{"compound": "AlB2-type MnB2", "method": "revPBE+D3", "spin contribution to the Mn magnetic moment [μB]": 2.13, "experimental value": "ordered moment = 2.6 μB (for Mn, 77 K)"}
{"compound": "M'-type YTaO4", "method": "revTPSS", "formation energy [eV per atom]": -3.28, "experimental value": "formation enthalpy = -2067 kJ/mol (M' monoclinic, powder, 298 K, oxide melt solution calorimetry with literature oxide enthalpies)"}
{"compound": "P2Se5", "space_group": "P21/c, no. 14", "method": "HSE06+D3", "unit cell dimension a [Å]": 6.831, "b-axis lattice constant [Å]": 19.806, "c-axis lattice parameter [Å]": 5.592, "interaxial angle β [°]": 113.67}
{"compound": "cubic CsPbCl3", "method": "LDA", "C33 [GPa]": 70.8, "C44 [GPa]": 4.2, "C66 [GPa]": 4.2, "experimental value": "C44 = 5.04 GPa (by ultrasound)"}